First-principles data

AlSb in F-43m by MACE-MPA-0 (machine-learned potential) => shear modulus (Hill average) 25.00 GPa, Young's modulus (Hill average) 64.92 GPa, elastic constant C11 76.27 GPa, elastic constant C12 42.36 GPa, elastic constant C44 32.43 GPa, Poisson's ratio (Hill average) 0.298 [observed: shear modulus 31.9 GPa, Young's modulus 83 GPa (polycrystal, 298 K), C11 89.4 GPa (cubic ZnS structure), C12 44.25 GPa (zincblende, 300 K), C44 41.6 GPa (300 K), Poisson's ratio 0.26 (polycrystal, 298 K)]
Cd2MoWO8 in P2, neutral O vacancy (site 4 of 4), 24-atom cell, from the pure elements by DFT (PBEsol) => formation energy 4.46 eV
Mo2O8Zr, niobium on the molybdenum site (Nb_Mo) in a sheet, 16.7% Nb-doped by DFT (PBEsol) (remark: doubtful: the cells may differ in a second way, such as a distortion that only some of them made, so their differences needn't come from the stated change) => calculated widest gap near the Fermi level 2.805 eV, calculated gap between filled and empty levels 0.000 eV
CaMg14Mn in Amm2, no. 38, neutral carbon in an interstitial position (C_i), 32-atom supercell by DFT (PBEsol) (remark: doubtful) => net spin moment of the cell 6.732 μB
rhombohedral perovskite AlBiO3, (11-20) face, film thickness 10.7 Å by DFT (PBEsol) => ionization potential 5.93 eV
Hf2SSe2Te in P3m1, neutral Hf vacancy (next to 3 Se and 3 Te), 24-atom cell by PBE+D3(BJ) (remark: doubtful) => density of states within about 0.4 eV of the Fermi level 0.253 states/eV per atom
B2 ZrRu in Pm-3m, (110) surface, 4.6 Å film by r2SCAN meta-GGA => work function 4.05 eV
CsI2In in P-3m1, no. 164, (10-10) face, film thickness 17.9 Å by r2SCAN meta-GGA => electron affinity 2.55 eV
Ti2Zr in P6/mmm, no. 191 by PBE+SOC => density of states within about 0.4 eV of the Fermi level 1.129 states/eV per atom
MoSi6W2 in C2/m, no. 12, (001) face, film thickness 17.9 Å by DFT (PBE) => mean distance to the nearest neighbour 2.572 Å, distance between the film's outermost nuclei 17.03 Å, shortest distance between two atoms 2.457 Å
ordered Mg0.6Zn0.4O in I4/mmm, no. 139, (110) face, film thickness 8.5 Å by DFT (PBEsol) => mean distance to the nearest neighbour 2.101 Å, distance between the film's outermost nuclei 6.491 Å, shortest distance between two atoms 2.084 Å
rhombohedral MoS2, sheet, 2L by PBE+D3(BJ) (remark: doubtful) => ionization potential 5.33 eV [observed: MoS2 (2H monolayer, P63/mmc): ionisation energy 6.02 eV (monolayer, UPS)]
ordered Hf0.5Zr0.5S2, sheet by HSE06 hybrid DFT => electron affinity 5.02 eV
RuCuAl in Fmmm, neutral Ru-on-Cu antisite, 24-atom cell, from the pure elements by PET-OMat-S (machine-learned potential) => formation energy 0.29 eV
LiNbO3-type O3SnZn, antimony on the tin site (Sb_Sn), site fraction 1/8 by r2SCAN meta-GGA => calculated widest gap near the Fermi level 1.717 eV, calculated gap between filled and empty levels 0.000 eV [observed: undoped O3SnZn (R3c): band gap 3.4 eV]
AsSe7Sn2Ti2 in Cm, no. 8, closely spaced dopants by PET-MAD-S 1.6 (machine-learned potential) (remark: doubtful: it includes the strain energy of another functional's geometry) => interaction energy of the pair (negative for attraction) -0.482 eV